DFT results

Formula, Space group, System, Method, Result, experimental value
CGa4Cl6O, R3m, P = 1 GPa, HSE06+D3, calculated minimum direct band gap 3.689 eV; harmonic average of the effective mass of holes over crystal directions 1.044 m_e, -
FeSi2, Cmce, "+3% (100) biaxial strain, out-of-plane dimension fixed", PBEsol, calculated minimum direct band gap 0.686 eV, "unstrained FeSi2 (β, Cmce): smallest direct gap 0.85 eV"
C9H9ClN2O2, P-1, +0.8% biaxial strain in the (001) plane, HSE06+D3(BJ), calculated minimum direct band gap 3.571 eV; harmonic average of the effective mass of holes over crystal directions 2.962 m_e; energy relative to the unstrained structure 0.056 meV atom⁻¹; average in-plane stress (tensile positive) 0.125 GPa, -
CuGa2PS2, I-4m2, [001] axis strained uniaxially by +1.5%, HSE06, calculated minimum direct band gap 1.612 eV; harmonic average of the effective mass of holes over crystal directions 0.404 m_e, -
β-CuCNS, R3m, [11-20] axis strained uniaxially by +0.8%, HSE06, "calculated minimum direct band gap 3.663 eV; harmonic average of the effective mass of holes over crystal directions 0.697 m_e; energy relative to the unstrained structure 0.001 meV atom⁻¹; σ (uniaxial, tension positive) 0.045 GPa", "CuCNS (rhombohedral beta-CuCNS, R3m): smallest direct gap 3.84 eV (film, UV-vis absorption)"
Al2Ga2STe5, Cm, -, HSE06, calculated minimum direct band gap 0.972 eV, -
SrS3, Aea2, -2.4% (001) biaxial strain, vdW-DF3-opt1, calculated minimum direct band gap 1.107 eV, -
Au2CdGeS4, Pmn21, +1.6% (100) biaxial strain, HSE06, calculated minimum direct band gap 2.334 eV, -
Ag3InP2O8, C2/m, +3% (001) biaxial strain, mBJ, calculated minimum direct band gap 2.870 eV, -
Ga2PAs, Cm, -, LDA, calculated minimum direct band gap 1.036 eV, "GaP0.5As0.5 (alloy, F-43m): smallest direct gap 2.04 eV (polycrystal, 1e+17 carriers per cm³, 300 K, electroreflectance)"
SrGa2PtO6, R-3, -, HSE06, calculated minimum direct band gap 4.521 eV; median energy of optical transitions 9.571 eV, -
HfO2, Pmn21, under +3.38% shear between [100] and [010], TASK, calculated minimum direct band gap 5.451 eV, "unstrained HfO2 (monoclinic, P21/c): smallest direct gap 5.61 eV (powder, 300 K, diffuse reflectance)"